First-principles data

formula & symmetry & case & measured & theory & remark & cell volume per atom [Å³/atom] \\
\hline
TaHf4C2N3 & R-3m & (0001)-plane biaxial strain: +2.4% & - & PBEsol & - & 11.8 \\
Mg3SeTe2 & P3m1 & (0001)-plane biaxial strain: -0.5% & - & PBEsol & - & 30.7 \\
1T-hafnium diselenide & - & at p = 3 GPa & - & PBE+D3(BJ) & - & 22.6 \\
MnFeCr4S8 & F-43m & -3% axial strain in the [110] direction & - & SevenNet-0 (machine-learned potential) & not the ground state & 17.6 \\
TiAl3-type Pd3In & - & initially I4/mmm, polymorph 2 & - & r²SCAN & - & 16.0 \\
InBGe & P6_3/mmc & - & - & PBE & - & 19.3 \\
PtPb4 & P4/nbm & (100)-plane biaxial strain: -2.25% & unstrained PtPb4 (P4/nbm): volume = 26.55 Å³/atom (diffraction) & EAM (force field) & - & 28.9 \\
AuVC2O6 & R-3 & - & - & LDA & - & 10.2 \\